Q: What does PBEsol give for the (100) surface of Mn2CuSn in Ama2 (4.3 Å film)?
A: The surface energy is 1.42 J/m².

Task: estimate the MACE-MPA-0+D3(BJ) (machine-learned potential) result for a neutral Cu interstitial in La3CuGeSe7 in P63 (24-atom cell, from the pure elements).
Answer: formation energy 0.81 eV

Q: What does MACE-MPA-0+D3(BJ) (machine-learned potential) give for Si at the Ga position (Si(Ga)) in InGaO3 in R32 (1/8 substitution)?
A: The substitution energy is -1.44 eV.

Q: What does PBEsol give for a neutral Si vacancy in SiC in P63/mmc (48-atom cell) (remark: doubtful)?
A: The density of states within about 0.4 eV of the Fermi level is 0.215 states/eV per atom.

Task: estimate the LDA result for a sheet of 2H-WSSe in P63mc (2 layers).
Answer: hole mass (harmonic mean over directions) 1.122 m_e

Task: estimate the r2SCAN result for SrAl2Si2 (10-11) in P-3m1 (d_slab = 13.0 Å).
Answer: calculated band gap 0.00 eV

Task: estimate the AM05 result for rh-In2O3 (0001) (d_slab = 7.3 Å) (remark: doubtful: it includes the strain energy of another functional's geometry).
Answer: surface energy 1.14 J/m²

Task: estimate the PET-OMat-S (machine-learned potential) result for a sheet of NbWSe4 in Cm (1 layer) (remark: doubtful: it includes the strain energy of another functional's geometry).
Answer: formation energy -0.71 eV per atom

Q: What does LDA give for Al at the Si position (Al(Si)) in Si4Ge3C in P-43m (12.5% Al substitution)?
A: The density of states within about 0.4 eV of the Fermi level is 0.193 states/eV per atom.

Q: What does r2SCAN give for a neutral H vacancy defect (Vac(H)) in tetragonal HfH2 (cell size N_atoms = 48)?
A: The density of states within about 0.4 eV of the Fermi level is 0.192 states/eV per atom.

Q: What does LDA give for Mg2AsI in P3m1?
A: The calculated band gap is 1.47 eV.

Q: What does PBEsol give for ordered Sn0.5Ge0.5O2 in P21/c?
A: The lattice constant a is 5.475 Å, the lattice constant b is 4.632 Å, the lattice constant c is 5.482 Å, the density is 6.583 g/cm³, the mean distance to the nearest neighbour is 1.922 Å and the β of the conventional cell is 112.1 °.

Q: What does r2SCAN give for a sheet of CdCl2 in R-3m (2 layers)?
A: The ionization potential is 8.35 eV.

Q: What does PBE give for WTiN2 in P-3m1?
A: The volume is 9.9 Å³ per atom.

Task: estimate the PBEsol result for Nb at the Ta position (Nb(Ta)) (8-fold site) in hexagonal Ta5Si3 (1/20 substitution).
Answer: lattice constant a 7.469 Å, lattice constant c 5.219 Å, mean distance from the doped site to its 8 nearest neighbours 2.628 Å and change in volume per atom -0.007 %

Q: What does r2SCAN+rVV10 give for Ga at the Mn position (Ga(Mn)) in MnS in I-4m2 (1/16 substitution)?
A: The calculated widest gap near the Fermi level is 1.662 eV and the calculated gap between filled and empty levels is 0.218 eV.

Q: What does r2SCAN give for CuTe (110) in Fm-3m (d_slab = 3.8 Å)?
A: The work function is 5.13 eV.

Q: What does WC give for Zr (001) in Fm-3m (d_slab = 6.7 Å)?
A: The density of states within about 0.2 eV of the Fermi level is 1.885 states/eV per atom.

Task: estimate the PW91 result for O at the N position (O(N)) in a sheet of Y2BNBr2 (1/4 substitution).
Answer: density of states within about 0.4 eV of the Fermi level 0.265 states/eV per atom

Task: estimate the LDA result for a freestanding sheet of Bi2Te2S in R3m (2L).
Answer: calculated smallest direct gap 0.372 eV
In experiments on bulk Bi2Te2S (R-3m), the band gap is 0.22 eV (polycrystal, from the Seebeck coefficient against temperature).

Q: What does PBEsol give for HfNi2Si2 (100) in I4/mmm (d_slab = 7.4 Å)?
A: The surface energy is 2.52 J/m².

Q: What does LDA give for neutral Cd on the Pt site (Cd(Pt)) in CdPtF6 in R-3 (cell size N_atoms = 32) (remark: doubtful)?
A: The net spin moment of the cell is 0.000 μB and the largest spin moment on one atom is 0.000 μB.

Q: What does PBEsol give for a neutral Sr-on-Ca antisite (site 2 of 3) in SrCa3Hg2Sn2 in P-4m2 (32-atom cell, from the pure elements) (remark: doubtful: it includes the strain energy of another functional's geometry)?
A: The formation energy is -0.09 eV.

Task: estimate the revPBE result for beta-AlGaO3 (100) (d_slab = 10.4 Å).
Answer: ionization potential 6.77 eV